Mn₃O₄ in I4₁/amd, on the r2SCAN+U structure
functional: PBEsol with its own U and V
local spin moment on Mn: 4.07 Bohr magnetons
experimental value: ordered moment = 4.65 μB (for Mn, the largest, on the Mn²⁺ site, at 4.2 K, by neutron diffraction)